First-principles data

formula; symmetry; system; functional; remark; result; measured
FePt6Zn; P4/mmm, #123; -; rMS-RPBEl; -; magnetic moment 0.5 μB per atom; -
MgCu2SiSe4; I-42m; -; r2SCAN meta-GGA; -; volume 22 Å³ per atom; MgCu2SiSe4 (Pmn21): volume 21.98 Å³/atom (293 K, diffraction)
β-MoSi2; P6222; -1.5% uniaxial strain along [11-20], other dimensions held; Hartree-Fock; -; "onset of strong absorption (10 per μm) 6.439 eV; reflectance at 589 nm 28.81 %; refractive index at 589 nm 3.318; extinction coefficient at 589 nm 0.000; refractive index at 193 nm 4.813; extinction coefficient at 193 nm 0.141"; unstrained MoSi2 (I4/mmm): refractive index 4.732 (along c)
Mo3S2Se4; P3m1; -; DD-r²SCANH; -; calculated band gap 0.9 eV; -
Ba3Fe2S9Sr; P3m1, #156; -; r²SCAN+SOC; not the ground state; "density of states within about 0.4 eV of the Fermi level 0.593 states/eV per atom; largest spin moment on one atom 2.950 μB; largest orbital moment on one atom, in size 0.035 μB"; -
ordered Mg0.5Cd0.5S; P-4m2, #115; -; DFT (PBEsol); -; calculated smallest direct gap 2.026 eV; -
Mn5B2; C2/c; -; DFT-LDA; doubtful: it includes the strain energy of another functional's geometry; formation energy -0.3 eV per atom; -
S3Y2; Fddd, #70; -; r2SCAN meta-GGA; -; hole mass (harmonic mean over directions) 0.673 m_e; -
BiFO; R-3m, #166; +4.5% shear strain between [1-100] and [0001]; r²SCANh; -; calculated band gap 4.2 eV; unstrained BiFO (P4/nmm): band gap 3.4 eV
AsO6SrV; P312, #149; -; HSE06 hybrid DFT; -; calculated band gap 3.2 eV; -
CoFe7; R-3m, #166; -; EAM (force field); -; volume 12 Å³ per atom; -
S2Sn; -; freestanding sheet, +1.2% biaxial strain in its plane; DFT (PBEsol); -; "hole mass (harmonic mean over directions) 0.466 m_e; energy relative to the unstrained cell 2.945 meV/atom; mean in-plane stress, positive in tension 1.048 N/m"; -